{"formula": "VS2", "case": "atomically thin sheet, biaxial in-plane strain ε = +0.8%", "xc": "LDA", "WF [eV]": 5.67}
{"formula": "L12-ordered Fe3Pt", "case": "at 6 GPa", "xc": "RPBE", "volume per atom [A^3/atom]": 13.1, "experimental value": "Fe3Pt (Pm-3m) at ambient pressure: volume = 12.97 Å³/atom (diffraction)"}